r2SCAN gives Au3Ag2Zn (space group Cmmm) (remark: doubtful) a b-axis length of 12.52 angstrom.
Experiment gives C24H12 (P21/c) a = 10.085, b = 4.691 Å (single crystal, 295 K, single-crystal X-ray diffraction, on the paper's own axes). r2SCAN+D3(BJ) gives C24H12 (space group No. 14) (under 2 GPa) (remark: doubtful: two programs disagree under rVV10) a b-axis length of 4.487 angstrom.
Experiment gives C28H20F4N6 (P21/m) a = 6.585, b = 22.91, c = 8.31 Å (single crystal, 100 K, synchrotron single-crystal X-ray diffraction, on the paper's own axes). rVV10 predicts that C28H20F4N6 (space group No. 11) has a b-axis length of 22.88 angstrom, a ρ of 1.475 g/cm3, an average nearest-neighbor distance ⟨d_NN⟩ of 1.196 angstrom and a β angle of the conventional unit cell of 110.7 deg.
PBEsol predicts that Au3Ga (space group No. 71) (remark: doubtful) has a b-axis length of 4.205 angstrom.
r2SCAN gives La4RuAg2 (space group No. 12) (under 6 GPa) a b-axis length of 4.823 angstrom, a lattice parameter c of 6.681 angstrom, a ρ of 8.465 g/cm3, an average nearest-neighbor distance ⟨d_NN⟩ of 2.844 angstrom and a mean distance d_avg of the 8 nearest atoms from the Ru site of 2.901 angstrom.
HSE06+D3 gives HCl (space group No. 62) (remark: doubtful: two programs disagree under rev-vdW-DF2) a b-axis length of 6.113 angstrom.
As measured, HfTe5 (Cmcm) has a = 3.971, b = 14.499, c = 13.729 Å (295 K, powder diffraction, on the paper's own axes). r2SCAN+D3(BJ) gives HfTe5 (space group Cmcm) (+1.5% uniaxial strain along [001]) (remark: doubtful) a b-axis length of 14.72 angstrom.
r2SCAN+rVV10 gives PdS2Br6 (space group No. 2) (under 8 GPa) (remark: doubtful: two programs disagree under rev-vdW-DF2) a b-axis length of 7.176 angstrom.
r2SCAN predicts that Al4N2AsSb (space group No. 25) (-1% isotropic strain within the (100) plane) has a b-axis length of 7.242 angstrom and a lattice parameter c of 5.339 angstrom.
r2SCAN gives Y2TaCo2 (space group No. 71) a b-axis length of 5.485 angstrom, a lattice parameter c of 9.181 angstrom, a ρ of 8.249 g/cm3, an average nearest-neighbor distance ⟨d_NN⟩ of 2.604 angstrom, a shortest bond length from Ta to its first coordination sphere of 2.467 angstrom and a longest Ta–neighbour distance in the first coordination sphere of 2.467 angstrom.
Measurements on C18H10Cl2O2S2 (P-1) find a = 3.861, b = 8.825, c = 11.232 Å (single crystal, 130 K, single-crystal X-ray diffraction, on the paper's own axes). r2SCAN+D3(BJ) gives C18H10Cl2O2S2 (space group P-1) a b-axis length of 8.759 angstrom, a lattice parameter c of 11.20 angstrom, a ρ of 1.750 g/cm3, an average nearest-neighbor distance ⟨d_NN⟩ of 1.266 angstrom, a shortest bond length from O to its first coordination sphere of 1.225 angstrom and a longest O–neighbour distance in the first coordination sphere of 1.225 angstrom.
r2SCAN gives Ag2CuF4 (space group Cmce) (remark: doubtful) a b-axis length of 7.717 angstrom and a lattice parameter c of 6.064 angstrom.
r2SCAN predicts that UCd2O5 (space group No. 15) (remark: doubtful: two programs disagree under PBEsol) has a b-axis length of 5.368 angstrom and a longest Cd–neighbour distance in the first coordination sphere of 2.534 angstrom.
PBEsol gives NiGeF4 (space group No. 31) (remark: doubtful) a b-axis length of 5.788 angstrom and a lattice parameter c of 5.135 angstrom.
PBEsol predicts that SrH4O2Br2 (space group No. 12) has a b-axis length of 9.308 angstrom, a lattice parameter c of 4.520 angstrom, a ρ of 2.520 g/cm3, an average nearest-neighbor distance ⟨d_NN⟩ of 1.440 angstrom and a β angle of the conventional unit cell of 113.5 deg.
r2SCAN+D3(BJ) predicts that C18H10Te4 (space group P-1) has a b-axis length of 7.383 angstrom, a lattice parameter c of 8.799 angstrom, a ρ of 2.944 g/cm3, an average nearest-neighbor distance ⟨d_NN⟩ of 1.286 angstrom, a shortest bond length from H to its first coordination sphere of 1.081 angstrom and a longest H–neighbour distance in the first coordination sphere of 1.089 angstrom.
HSE06+D3 predicts that C24H14N2O2Te2 (space group No. 14) (remark: doubtful: two programs disagree under rVV10) has a b-axis length of 4.722 angstrom.
Measurements on C26H16 (P-1) find a = 6.292, b = 7.673, c = 16.424 Å (single crystal, 123 K, single-crystal X-ray diffraction, on the paper's own axes). r2SCAN+D3(BJ) predicts that C26H16 (space group P-1) (at 1.5 GPa) has a b-axis length of 6.880 angstrom, a lattice parameter c of 15.81 angstrom, a ρ of 1.602 g/cm3, an average nearest-neighbor distance ⟨d_NN⟩ of 1.157 angstrom, a shortest bond length from C to its first coordination sphere of 1.081 angstrom and a longest C–neighbour distance in the first coordination sphere of 1.453 angstrom.
r2SCAN predicts that Si2CSn (space group No. 25) has a b-axis length of 4.599 angstrom, a ρ of 4.449 g/cm3, an average nearest-neighbor distance ⟨d_NN⟩ of 2.208 angstrom and a longest C–neighbour distance in the first coordination sphere of 2.299 angstrom.
In the lab, VF4 (P21/c) shows a density of 3.15 g/cm³ (293 K, pyknometry). r2SCAN+D3(BJ) predicts that VF4 (space group P21/c) (spins ferromagnetic) has a b-axis length of 4.937 angstrom, a lattice parameter c of 5.331 angstrom, a ρ of 3.487 g/cm3, an average nearest-neighbor distance ⟨d_NN⟩ of 1.813 angstrom and a β angle of the conventional unit cell of 118.2 deg.
Experimentally, C2H4FNO (P-1) has a = 5.103, b = 5.343, c = 6.901 Å (X-ray diffraction, on the paper's own axes). r2SCAN+D3(BJ) predicts that C2H4FNO (space group No. 2) has a b-axis length of 5.040 angstrom, a ρ of 1.680 g/cm3 and an average nearest-neighbor distance ⟨d_NN⟩ of 1.139 angstrom.
r2SCAN+D3(BJ) gives Ga4N2PAs (space group No. 25) (remark: doubtful: two programs disagree under rev-vdW-DF2) a b-axis length of 7.313 angstrom.
Experimentally, SbF3 (Ama2) has a = 7.26, b = 7.46, c = 4.95 Å (diffraction, on the paper's own axes). HSE06+D3 gives SbF3 (space group No. 40) (remark: doubtful: two programs disagree under rev-vdW-DF2) a b-axis length of 7.452 angstrom and a lattice parameter c of 5.009 angstrom.
r2SCAN+D3(BJ) gives C2H8ClNOSi (space group No. 2) a b-axis length of 6.362 angstrom, a lattice parameter c of 8.658 angstrom, a ρ of 1.414 g/cm3 and an average nearest-neighbor distance ⟨d_NN⟩ of 1.299 angstrom.